Calculations on CeO2 (P42/mnm) with DFT (LDA) yield a total (electronic + ionic) dielectric constant of 24. Experimentally, CeO2 (Fm-3m) has a static permittivity of 26 (bulk).
With PW91, we obtain for orthorhombic Pb1 Pd1 S2 (Imma) (P = 4 GPa) a V/N of 21 Å³/atom.
With DFT-PBEsol, we obtain for ZnIn2O4 (Pnma) (-2.4% uniaxial strain along [100]) an electron effective mass of 0.23 m₀.
With DFT-PBE, we obtain for trigonal Ge1 Mg2 O4 (P-3m1) ((0001) plane strained biaxially by +0.5%) (remark: without LO-TO splitting) a highest-frequency Γ mode without LO–TO splitting of 747 cm⁻¹. As measured, unstrained Ge1 Mg2 O4 (Fd-3m) has a highest zone-centre phonon of 777 cm⁻¹ (powder, Raman).
With DFT-PBEsol, we obtain for β-Ga2O3 (C2/m) a V/N of 11 Å³/atom. Measurements on it find a volume of 10.44 Å³/atom (273 K, diffraction).
With TPSS, we obtain for In2AlAsSb2 (F222) (-3% biaxial strain in the (001) plane) a V/N of 24 Å³/atom.
Calculations on CdZn2SSe2 (Cm) (+0.5% uniaxial strain along [100]) with HSE06@PBE yield a calculated lowest direct bandgap of 1.851 eV.
Calculations on cubic Cr (Im-3m) with DFT (r2SCAN) yield an average DOS within approximately ±0.2 eV of the Fermi level of 0.616 states/eV per atom, an average Fermi velocity of 5.670 10⁵ m/s, a G_VRH of 131.7 GPa, a Young's modulus (Voigt–Reuss–Hill average) of 342.4 GPa, a C11 of 550.4 GPa and a C12 of 152.4 GPa. In experiments on Cr (Im-3m), the shear modulus is 115.3 GPa (bcc), the Young's modulus is 279.1 GPa (293 K), the C11 is 350 GPa (bcc) and the C12 is 67 GPa (bcc).
With PET-MAD-S 1.6 (machine-learned potential), we obtain for rhombohedral Sb1 Te3 (R3m) (P = 4 GPa) a V/N of 29 Å³/atom.
Calculations on Pb2ZrSnO6 (P4/mmm) with PW91 (remark: doubtful: it includes the strain energy of another functional's geometry) yield an enthalpy of formation of -1.9 eV atom⁻¹.
With SCAN, we obtain for orthorhombic Au3 Br1 Cl2 (Immm) (remark: doubtful: it includes the strain energy of another functional's geometry) an enthalpy of formation of 0.2 eV atom⁻¹.
Calculations on trigonal C2 Mo1 Si1 (P3m1) (uniaxial strain ∥ [0001]: +1.5%) with PET-OMat-S (machine-learned potential) yield a V/N of 12 Å³/atom.
With hybrid DFT (HSE06), we obtain for orthorhombic O5 Sn1 W1 (Pmc2₁) ((100) biaxial strain, ε∥ = +3%, ε⊥ = 0) a calculated lowest direct bandgap of 4.249 eV.
With EAM (force field), we obtain for tetragonal Ag3 Co3 Fe2 (P4mm) (uniaxial strain ∥ [001]: +0.75%) a V/N of 14 Å³/atom.
Calculations on monoclinic Mo3 S6 Se2 W1 (Cm) (P = 6 GPa) with PBE0@PBE yield a calculated electronic band gap of 1.6 eV.
Calculations on rhombohedral Ge1 Ru4 Si3 (R3) ((11-20) biaxial strain, ε∥ = +3.6%, ε⊥ = 0) with DFT-PBEsol (remark: without LO-TO splitting) yield a highest-frequency Γ mode without LO–TO splitting of 414 cm⁻¹.
Calculations on Ag (Fm-3m) with DFT (LDA) yield a K0 of 139 GPa. When Ag (Fm-3m) is measured, the bulk modulus is 100 GPa (fcc).
Calculations on tetragonal Nb1 O4 V1 (I4₁md) (keeping the TiVO₄ lattice) with DFT-PBEsol yield a calculated electronic band gap of 0.0 eV.
With DFT-PBEsol, we obtain for orthorhombic Co1 Fe3 Ni5 Pt3 (Pmmm) an enthalpy of formation of -0.1 eV atom⁻¹.
With SCAN, we obtain for cubic B3 In1 P4 (P-43m) a V/N of 15 Å³/atom.
With DFT (r2SCAN), we obtain for a two-dimensional crystal of Hf3 S2 Se2 Te2 an average DOS within approximately ±0.2 eV of the Fermi level of 0.104 states/eV per atom.
With SevenNet-0 (machine-learned potential), we obtain for thortveitite-type Mn₂P₂O₇ ((100) plane strained biaxially by +0.5%) a V/N of 12 Å³/atom. In experiments on unstrained Mn2P2O7 (C2/m), the volume is 11.45 Å³/atom (diffraction).
Calculations on trigonal Ba1 Mg1 Na2 O8 P2 (P-3) ((0001) plane strained biaxially by -0.75%) with DFT-PBE yield a calculated electronic band gap of 5.1 eV.
Calculations on tetragonal P2 Se1 (I4₁/amd) (keeping the As₂Se lattice) with DFT-PBEsol yield an average nearest-neighbor distance ⟨dNN⟩ of 2.619 Å and a ⟨dNN⟩ (P site, 6-fold coordination) of 2.728 Å.